YHfN2 (Fd-3m)
functional: r2SCAN meta-GGA
volume: 12.9 Å3/atom

Be3Zn2Si5N10 (Pna2_1)
functional: HSE06 hybrid DFT
volume: 9.1 Å3/atom

IrCo5 (P-62m)
functional: r2SCAN meta-GGA
volume: 11.4 Å3/atom

IrHo2 (Pnma)
functional: r2SCAN meta-GGA
volume: 23.6 Å3/atom

LiNa2K3P18 (P1)
functional: r2SCAN meta-GGA
volume: 25.7 Å3/atom

xenotime YPO4 (I41/amd)
functional: r2SCAN+rVV10
volume: 11.9 Å3/atom
experiment: volume 11.94 Å³/atom (diffraction)

TlOs3O9 (P6/mmm)
functional: r2SCAN+rVV10
volume: 13.1 Å3/atom

ScY6S8 (Fm-3m)
functional: r2SCAN meta-GGA
volume: 22.1 Å3/atom

SnCdCs2Te4 (C2/c)
functional: r2SCAN+rVV10
volume: 42.9 Å3/atom

CrMo3Li4Si4B4P16 (R3m)
functional: HSE06 hybrid DFT
volume: 15.2 Å3/atom

TiTa (P4/nmm)
functional: r2SCAN meta-GGA
volume: 17.8 Å3/atom

GeNbCl5F3 (P-1)
functional: r2SCAN+rVV10
volume: 23.3 Å3/atom

ScCsP2Se6 (P2_13)
functional: r2SCAN+rVV10
volume: 30.3 Å3/atom

SrGe2As2 (R-3m)
functional: r2SCAN meta-GGA
volume: 24.1 Å3/atom

Au3PdH (P4/mmm)
functional: DFT (PBEsol)
volume: 13.6 Å3/atom

HfTa3Ge4As4 (P4mm)
functional: r2SCAN meta-GGA
volume: 17.3 Å3/atom

Ru6Ag6ZnAlGe2Si2 (P4mm)
functional: DFT (PBEsol)
volume: 14.3 Å3/atom

Cd3Sn (P63/mmc)
functional: r2SCAN+rVV10
volume: 23.1 Å3/atom

ZnIr2Ti3O (Fd-3m)
functional: r2SCAN meta-GGA
volume: 13.4 Å3/atom

MoTiCdO6 (P3)
functional: r2SCANh
volume: 12.0 Å3/atom

Pd2Ba3S (Cmmm)
functional: DFT (PBEsol)
volume: 30.7 Å3/atom

Ta2MgO6 (P4_2/mnm)
functional: r2SCAN meta-GGA
volume: 11.4 Å3/atom
experiment: volume 11.38 Å³/atom (diffraction)

fcc Ga
functional: r2SCAN meta-GGA
volume: 17.9 Å3/atom
experiment: Ga (Cmcm): volume 18.68 Å³/atom (257 K, diffraction)

CuTaSi (Pnma)
functional: r2SCAN meta-GGA
volume: 13.8 Å3/atom

Mo2C8O2NCl4 (Amm2)
functional: DFT (PBEsol)
volume: 14.8 Å3/atom

Os2TiSc (Fm-3m)
functional: DFT (PBEsol)
volume: 15.1 Å3/atom

In5As3P2 (R3m)
functional: r2SCAN+rVV10
volume: 27.0 Å3/atom

VSbO3 (R-3)
functional: r2SCAN+rVV10
volume: 14.7 Å3/atom

IrTe2 (P-3m1)
functional: r2SCAN+rVV10
volume: 24.4 Å3/atom
experiment: IrTe2 (C2): volume 23.77 Å³/atom (100 K, diffraction)

Rh2ZrHfSb2 (P-4m2)
functional: r2SCAN meta-GGA
volume: 20.6 Å3/atom

BiAsO3 (P2_13)
functional: HSE06 hybrid DFT
volume: 17.7 Å3/atom

V2AgKTe2O12 (Cc)
functional: r2SCAN+U
volume: 13.9 Å3/atom